Calculated properties

Crystal & Space group & Case & Theory & Volume [Å³ per atom] & measured \\
\hline
Ni$_{2}$TaSi$_{2}$ & I4/mmm & pressure: 10 GPa & SevenNet-0 (machine-learned potential) & 12.5 & - \\
MgPd5As & P4/mmm & - & AM05 & 15.5 & - \\
Nb2VMn3 & P4/mmm & - & PBEsol & 13.1 & - \\
Ta$_{2}$MgC & P6$_{3}$/mmc & - & PBEsol & 15.4 & - \\
ZnAlCu$_{2}$Mg$_{8}$ & P422 & -1% strain applied along the [001] axis & r²SCAN+D3(BJ) & 18.3 & - \\
HgLiBr$_{3}$ & C2/m & - & CHGNet 0.3.0+D3(BJ) (machine-learned potential) & 28.5 & - \\
sodium diselenide & C2/m & - & LDA & 22.6 & - \\
ordered AgInSe$_{1.5}$Te$_{0.5}$ & C2 & - & r²SCAN+D3(BJ)-ATM & 29.1 & - \\
Zn$_{2}$Pb$_{2}$MgS$_{5}$ & R3m & - & PET-OMat-S (machine-learned potential) & 20.8 & - \\
TaZrC & C2/m & - & r2SCAN & 15.4 & - \\
TaRh & P4/nmm & - & HSE12s & 15.9 & - \\
SrRu2SiGe & I4mm, tetragonal & - & PET-OMat-S (machine-learned potential) & 19.1 & - \\
ordered Hf$_{0.25}$Zr$_{0.75}$O$_{2}$ & I$\bar{4}$2m & - & PBEsol & 11.0 & - \\
ScLa2Y & I-4m2 & - & r²SCAN+SOC & 32.9 & - \\
Nb$_{3}$MoC$_{2}$N$_{2}$ & P3m1 & - & SevenNet-0 (machine-learned potential) & 11.2 & - \\
GaY$_{3}$ & Pm$\bar{3}$m & - & PBEsol & 25.3 & - \\
AuKSe & Cmcm & - & MACE-MPA-0 (machine-learned potential) & 32.4 & volume 29.27 Å³/atom (diffraction) \\
BiIn$_{4}$Sb$_{2}$Se & I$\bar{4}$2m & - & PBEsol & 35.2 & - \\
In$_{2}$LaKI$_{5}$Cl & P1 & - & LDA & 41.4 & - \\
dicopper tin trisulfide & Imm2 & pressure: 12 GPa & BEEF-vdW & 18.3 & Cu2SnS3 (Cc) at ambient pressure: volume 20.11 Å³/atom (diffraction) \\
orthorhombic molybdenum monoboride & - & - & r²SCAN+SOC & 10.3 & MoB (I41/amd): volume 10.23 Å³/atom (diffraction) \\
PbMgCs$_{2}$Se$_{4}$ & I$\bar{4}$2m & - & r²SCAN+SOC & 34.1 & - \\
double perovskite ReBa$_{2}$LiO$_{6}$ & Fm$\bar{3}$m & - & SCAN & 13.3 & - \\
CsKIn2Pb2 & P4mm & - & r2SCAN & 38.5 & - \\
AlAuS$_{2}$ & I4/mcm & - & SG4 & 18.5 & - \\
Al$_{2}$Ga$_{3}$N$_{4}$P & R3m & -0.5% biaxial strain parallel to (10$\bar{1}$0) & PBEsol & 12.4 & - \\
delafossite CuScO$_{2}$ & R$\bar{3}$m & - & PBEsol+U & 12.5 & volume 12.75 Å³/atom (diffraction) \\
VZnF$_{6}$ & R$\bar{3}$m & - & r²SCAN-L & 10.8 & - \\
AlCsSi & P$\bar{6}$m2 & - & PBEsol & 31.7 & - \\
AgPtZr$_{6}$ & Pm$\bar{3}$ & - & r²SCAN+SOC & 20.7 & - \\
Zn$_{3}$Pd$_{2}$Sc & P4mm & - & PBEsol & 15.1 & - \\
molybdenum pentafluoride & C2/c & - & LDA & 12.1 & MoF5 (C2/m): volume 14.65 Å³/atom (diffraction) \\